{"compound": "FeB-type titanium monosilicide", "method": "PET-OMat-S (machine-learned potential)", "cell volume per atom [Å³ per atom]": 15}
{"compound": "ordered Ba0.5Ca0.5TiO3", "space_group": "P4/mmm", "method": "DFT (PBE)", "cell volume per atom [Å³ per atom]": 12}
{"compound": "Co2RuSi", "space_group": "Fm-3m", "system": "fixed Co2MnSi cell", "method": "WC", "computed E_gap [eV]": 0.0}
{"compound": "GaS (gallium monosulfide)", "system": "isolated sheet, ε = +1.6% along the shortest lattice translation, zero transverse strain", "method": "DFT (PBEsol)", "strain energy [meV atom⁻¹]": 1.523}
{"compound": "CrGaBr6", "system": "isolated sheet", "method": "r2SCAN meta-GGA", "total magnetic moment per atom [μB/atom]": 0.4}
{"compound": "CaNi12B6", "space_group": "R-3m", "method": "DFT (PBE)", "total magnetic moment per atom [μB/atom]": 0.0}
{"compound": "ErNi2B2C", "space_group": "I4/mmm", "method": "DFT (PBEsol)", "total magnetic moment per atom [μB/atom]": 0.4, "measured": "saturation moment per atom 1.333 μB (single crystal, 2 K, magnetisation)"}
{"compound": "MnFePdNi5", "space_group": "P4/mmm", "method": "DFT (PBEsol)", "a-axis lattice constant [Å]": 3.580, "cell length c [Å]": 7.078, "volumetric mass density [g/cm³]": 9.345, "mean nearest-neighbour distance [Å]": 2.468, "minimum first-shell coordination distance d_min of Mn [Å]": 2.532, "longest Mn bond length in the first coordination shell [Å]": 2.590}